Simulation summary

formula & space group & system & method & remark & result & experimental value \\
\hline
SmMn2Ge2 & I4/mmm & - & r²SCAN & - & formation energy per atom -0.62 eV per atom & - \\
SnTe$_{3}$O$_{8}$ & Ia$\bar{3}$, No. 206 & - & r²SCAN & - & mean atomic volume 14.9 Å^3/atom & volume 14.42 Å³/atom (diffraction) \\
AgCdInSe$_{3}$(112) & Cm, No. 8 & - & r2SCAN+rVV10 & - & surface energy per unit area 0.47 J m⁻² & - \\
AgZn$_{2}$InTe$_{4}$ & I$\bar{4}$, No. 82 & - & the study of doping limits (r2SCAN, against HSE06's band edges) & - & p-type doping limit above the VBM 0.22 eV; n-type Fermi-level limit below E$_{C}$ 0.17 eV & - \\
BiAlTe & Pnma, No. 62 & $\mathrm{V_{Te}}$ (q = 0) center & r2SCAN+rVV10 & - & vacancy-induced change in total magnetic moment 0.00 Bohr magnetons & - \\
CuPSe(011) & Pnma, No. 62 & - & GGA-PBEsol & - & surface energy per unit area 0.38 J m⁻² & - \\
kesterite-type Cu$_2$GeS$_4$Zn (100) surface & - & - & r²SCAN & - & ΔE$_{ads}$ of undissociated H$_{2}$ at the r²SCAN level -0.23 eV & - \\
Ba$_{2}$ZnSi$_{2}$O$_{7}$ & C2/c, No. 15 & - & r2SCAN+rVV10 & - & formation energy per atom -3.04 eV per atom & - \\
NdIO5 & C2/c & - & HSE & 4f levels left out & calculated E$_{gap}$ 3.15 eV & - \\
Ce$_{2}$WC$_{2}$ & P4$_{2}$/mnm, No. 136 & - & r²SCAN & the magnetic order is undecided & net magnetization 0.00 μ_B/atom & - \\
RbZr$_{2}$Sb$_{3}$O$_{12}$ & R$\bar{3}$c, No. 167 & - & r²SCAN & - & hole polaron level depth (ε$_{pol}$ − E$_{VBM}$) 2.65 eV; STH binding energy 1.038 eV & - \\
Nd$_{2}$TeS$_{2}$ & P$\bar{3}$m1, No. 164 & - & HSE06+D3 & 4f levels left out & calculated E$_{gap}$ 2.33 eV & - \\
CdCl$_{2}$ & R$\bar{3}$m, No. 166 & - & r2SCAN+rVV10 & - & net magnetization 0.00 μ_B/atom & - \\
hcp Co & P63/mmc & dilute Ta solute & r²SCAN & - & enthalpy of solution of Ta substituting for Co 0.56 eV; solution energy of Ta on the Co site at saturation 0.98 eV; relaxation volume of Ta on the Co site 6.3 Å³ & - \\
TiTa$_{3}$(110) & Fm$\bar{3}$m, No. 225 & - & the study of adsorption in HSE06+D4 (starting from r2SCAN's structures) & - & HSE06+D4 adsorption energy of hydrogen -1.24 eV & - \\
Mn$_{6}$Ga$_{2}$C & Fm$\bar{3}$m, No. 225 & - & r²SCAN & - & net magnetization 0.00 μ_B/atom & - \\